Calculated properties

Br6CaNaSc (space group P312, trigonal) by r2SCAN+rVV10 => atomic volume 30 Å³/atom
Ga2N4SiZn (space group Pmn2_1, orthorhombic) by r2SCAN => atomic volume 11 Å³/atom
Ac3LaNi (space group Pm-3m, cubic) by r2SCAN => atomic volume 40 Å³/atom
As2Be2Zn (space group P-3m1, trigonal) by r2SCAN => atomic volume 15 Å³/atom
pentatitanium trisilicide (Ti5Si3) (space group P6_3/mcm, hexagonal) by r2SCAN => atomic volume 15 Å³/atom; vs measured: volume 15.57 Å³/atom (diffraction)
AgGaSiTe4 (space group I-4, tetragonal) by r2SCAN+rVV10 => atomic volume 30 Å³/atom
Cs2CuHCl6 (space group P42/mnm) by r2SCAN+rVV10 => atomic volume 27 Å³/atom
B2F2O4Zr (space group Amm2, orthorhombic) by HSE06 => atomic volume 15 Å³/atom
Hg2Ta2O7 (space group C2/c) by r2SCAN => atomic volume 13 Å³/atom
indium monoxide (InO) (space group I4/mmm, tetragonal) by r2SCAN => atomic volume 18 Å³/atom
GaInS3 (space group Cmc2_1, orthorhombic) by r2SCAN+rVV10 => atomic volume 22 Å³/atom
AlAsBe4Se4 (space group I-4, tetragonal) by r2SCAN+rVV10 => atomic volume 18 Å³/atom
ordered Ga0.5Al0.5 (space group Aem2, orthorhombic) by r2SCAN => atomic volume 19 Å³/atom
BaF4O2Te (space group Cm, monoclinic) by r2SCAN => atomic volume 15 Å³/atom
BeNNa (space group P4/nmm, tetragonal) by r2SCAN+rVV10 => atomic volume 9 Å³/atom
spinel S4Sc2Zn by r2SCAN+rVV10 => atomic volume 20 Å³/atom
sodium yttrium sulfide (NaYS2) (space group R-3m, rhombohedral) by r2SCAN => atomic volume 23 Å³/atom; vs measured: volume 22.49 Å³/atom (302 K, diffraction)
CdGaPS (space group Cc) by HSE06 => atomic volume 23 Å³/atom
BiO9Sc3Y2 (space group P6_3cm, hexagonal) by r2SCAN => atomic volume 14 Å³/atom
inverse spinel magnesium gallate (space group Imma, orthorhombic) by r2SCAN => atomic volume 10 Å³/atom
B4MgW (space group P6/mmm, hexagonal) by r2SCAN => atomic volume 9 Å³/atom
BiO3Rh (space group R3c, rhombohedral) by r2SCAN => atomic volume 12 Å³/atom
Fe3SnTi2 (space group P-3m1, trigonal), non-spin-polarized by r2SCAN => atomic volume 13 Å³/atom
Cu15Li15Mg6Sb4 (space group P-3m1, trigonal) by r2SCAN => atomic volume 16 Å³/atom